Calculated properties

SnPt2Se6, indium-on-tin substitution (In_Sn) in a sheet, 1 in every 4 substituted by DFT (PBEsol) -> substitution energy E_sub 0.80 eV
MnFe6Pt2Ni (space group P4mm) by WC (remark: doubtful) -> average DOS within approximately ±0.4 eV of the Fermi level 1.044 states/eV per atom, spin polarization near the Fermi level -20.67 %, maximum local spin moment 2.777 Bohr magnetons
La3Ru (space group Pnma) by DFT (PBEsol) -> average DOS within approximately ±0.4 eV of the Fermi level 1.138 states/eV per atom
Mg3CdZn2Se6 (space group Cm), neutral magnesium-site vacancy (V_Mg) (site 1 of 3), 36-atom supercell by DD-r2SCANH -> theoretical widest band gap in the vicinity of the Fermi level 2.217 eV, total magnetic moment per cell 2 Bohr magnetons, maximum local spin moment 0.367 Bohr magnetons
Nb4GaGe (space group P4/mcc) by DFT (PBEsol) -> enthalpy of formation -0.37 eV atom⁻¹
Mg2Pt9Sn (space group P4/mmm), neutral platinum-site vacancy (V_Pt) (site 1 of 4), 24-atom supercell by DFT (r2SCAN) -> average DOS within approximately ±0.4 eV of the Fermi level 0.670 states/eV per atom
Tl2PbHfSe4 (space group C2/c), neutral hafnium-site vacancy (V_Hf), 32-atom cell, chemical potentials of the pure elements by DFT (r2SCAN) -> energy of formation 6.86 eV
IrAu8(110) surface (space group I4/mmm), 6.1 Å thick film by hybrid DFT (HSE06) -> work function 4.95 eV
Ca3Ag2Zn(110) surface (space group P4/mmm), 5.1 Å thick film by DFT (r2SCAN) -> average DOS within approximately ±0.2 eV of the Fermi level 0.767 states/eV per atom
NaPd3Ge2 (space group Imma), Pt substituting for Pd (site 2 of 2), 1 in 18 by hybrid DFT (HSE06) -> average DOS within approximately ±0.4 eV of the Fermi level 0.174 states/eV per atom
Pd5CuSe8 (space group I-4m2), neutral Se vacancy (next to 4 Pd), 28-atom cell, from the pure elements by BEEF-vdW (remark: doubtful: it includes the strain energy of another functional's geometry) -> energy of formation 1.01 eV
RhAg2F8 (space group C2/m), (100) surface, 9.6 Å film by HISS -> net spin moment 0.27 μ_B/atom
MnCu3Al6 (space group P3m1) by DFT (r2SCAN) -> net spin moment 0.20 μ_B/atom
Pd4AuIn(100) surface (space group C2/m), 8.4 Å thick film by r2SCAN+SOC -> average DOS within approximately ±0.2 eV of the Fermi level 0.606 states/eV per atom
Zr2Co2Sn(100) surface (space group Cmmm), 5.8 Å thick film by DFT-LDA -> average DOS within approximately ±0.2 eV of the Fermi level 0.907 states/eV per atom
In2Al5P5As2 (space group R3m), neutral P interstitial, 42-atom cell by hybrid DFT (HSE06) -> theoretical widest band gap in the vicinity of the Fermi level 0.606 eV, theoretical occupied-unoccupied gap 0.000 eV
A-type yttria(10-11) surface (space group P-3m1), 11.1 Å thick film by DFT (PBEsol) -> surface energy per unit area 1.97 J/m^2 [measured: Y2O3 (cubic, Ia-3): mean surface energy 1.66 J/m² (surface enthalpy)]
zinc-blende AlAs (space group F-43m) by DFT (PBEsol) -> atomic volume 23.0 Å³/atom [measured: volume 22.67 Å³/atom (diffraction)]
SrTeO4 (strontium tellurate) (space group P2/c) by BEEF-vdW -> bulk modulus B_0 79 GPa
Zr2V3Mn (space group R-3m), hafnium-on-zirconium substitution (Hf_Zr), 1 in every 8 substituted by DFT (r2SCAN) -> cell parameter a 5.293 Å, cell length c 11.72 Å, doped-site bond distance d_avg, averaged over the 16 nearest neighbours 3.031 Å, atomic volume change ΔΩ/Ω_0 -0.269 %
CdCoOS (space group P4/nmm) by hybrid DFT (HSE06) -> net spin moment 0.71 μ_B/atom
NbNi2(001) surface (space group I4/mmm), 7.8 Å thick film by PBEsol+DMFT -> largest long-lived d-shell local moment in the paramagnetic state 0.139 Bohr magnetons, largest equal-time local magnetic moment of any d shell 1.771 Bohr magnetons, quasiparticle mass enhancement 1.318
Nb6Mo5Mn (space group Immm), neutral molybdenum-site vacancy (V_Mo) (site 3 of 3), 24-atom supercell by DFT (r2SCAN) -> average outward movement of the atoms coordinating the defect site -0.048 Å, maximum atomic displacement in the host lattice 0.069 Å
Hf3Ta2NbN6 (space group P3m1), neutral hafnium-site vacancy (V_Hf) (site 2 of 3), 48-atom supercell by hybrid DFT (HSE06) -> average DOS within approximately ±0.4 eV of the Fermi level 0.221 states/eV per atom